aluminum antimonide (space group I-4m2)
functional: LDA
remark: doubtful: it includes the strain energy of another functional's geometry
formation energy: 0.05 eV per atom
measured: AlSb (zincblende, F-43m): formation enthalpy = -50.2 kJ/mol (300 K)

TaAsP (space group Cm)
functional: PBEsol
formation energy: -0.63 eV per atom

distrontium cuprate (space group Immm)
functional: PBE+D3
formation energy: -2.12 eV per atom

ordered BiSbSe1.5Te1.5 (space group Cm)
functional: PBE+D3(BJ)
formation energy: -0.25 eV per atom

ZnO (space group P42/mnm)
functional: PBE
formation energy: -1.41 eV per atom
measured: ZnO (P63mc): formation enthalpy = -348.28 kJ/mol (298.15 K)

HfZrNbGeO8 (space group P222)
functional: PBE
formation energy: -2.76 eV per atom

Li2Ga2TaVS8 (space group C2/m)
functional: MACE-MPA-0 (machine-learned potential)
formation energy: -0.88 eV per atom

titanium monosilicide (space group Cmmm)
functional: PBEsol
remark: doubtful: it includes the strain energy of another functional's geometry
formation energy: -0.63 eV per atom
measured: TiSi (orthorhombic, Pnma): formation enthalpy = -39.2 kcal/mol

FeCu (space group P4/mmm)
functional: PBE
formation energy: 0.15 eV per atom
measured: FeCu (alloy, Fm-3m): formation enthalpy = 25.99 kJ/mol (DSC heat of decomposition into Fe and Cu)

LaAuAl3 (space group I4mm)
functional: vdW-DF-cx
remark: doubtful: it includes the strain energy of another functional's geometry
formation energy: -0.65 eV per atom

B5N2P3 (space group Imm2)
functional: PBE
formation energy: -0.34 eV per atom

BaSrLiReO6 (space group F-43m)
functional: PBEsol
formation energy: -2.44 eV per atom

SnPbSi2Ge4 (space group I-4)
functional: optB88-vdW
remark: doubtful: it includes the strain energy of another functional's geometry
formation energy: 0.12 eV per atom

MgAl7 (space group P-6m2)
functional: MACE-MPA-0 (machine-learned potential)
formation energy: 0.03 eV per atom

BiCrS2Br2 (space group Pmm2), sheet, 1 layer
functional: SevenNet-l3i5 (machine-learned potential)
remark: doubtful: it includes the strain energy of another functional's geometry
formation energy: -0.64 eV per atom

3R-TaS2 (space group R3m), sheet, 1 layer
functional: rev-vdW-DF2
formation energy: -1.12 eV per atom